Simulation summary

Crystal; Space group; System; Theory; Remark; top zone-centre optical mode [1/cm]; measured
monoclinic HgTlInSnBr4; Cm; -; HSE06; without LO-TO splitting; 126; -
monoclinic Hg3ZnSeTe3; Pm; -; r2SCAN; without LO-TO splitting; 177; -
monoclinic Mg3ZnSi2O8; Cm; +2% uniaxial strain parallel to [001]; rigid-ion Morse (force field); without LO-TO splitting; 873; -
orthorhombic WV2Si6; C222; -; r2SCAN; without LO-TO splitting; 453; -
tetragonal Ni2ZrGe2; I4/mmm; -; AM05; without LO-TO splitting; 305; -
tetragonal CeC2 (cerium dicarbide); I4/mmm; -; PBEsol; without LO-TO splitting; 1537; -
KTlGeCl6; F-43m; -; LDA+SOC; without LO-TO splitting; 317; -
monoclinic NaCrTiS4; Cm; pressurized to 2.5 GPa; PBEsol; without LO-TO splitting; 412; -
orthorhombic KLi2F3; Immm; under biaxial strain of -1.6% in the (010) plane; HISS; without LO-TO splitting; 514; -
rhombohedral Cd2Zn3S2Se3; R3m; under biaxial strain of -1% in the (11-20) plane; HSE06; without LO-TO splitting; 328; -
cubic ZrMnCoGe; F-43m; -; PBEsol; without LO-TO splitting; 247; -
tetragonal Ti2AgIn; P4/mmm; -; SevenNet-l3i5 (machine-learned potential); without LO-TO splitting; 212; -
trigonal CsKPdC2; P3m1; keeping the RbKPdC2 lattice; LDA; without LO-TO splitting; 1887; -
2H-CuAlO2; P63/mmc; +1.6% biaxial strain in the (10-10) plane; r2SCAN; without LO-TO splitting; 840; unstrained CuAlO2 (delafossite, R-3m): highest zone-centre phonon = 767 cm⁻¹ (powder, Raman spectroscopy)
monoclinic Sc2InGaN4; Pm; keeping the Sc2InAlN4 lattice; HSE06; without LO-TO splitting; 680; -
tetragonal Li2GaScO4; I-4; keeping the Li2GaAlO4 lattice; r2SCAN; without LO-TO splitting; 712; -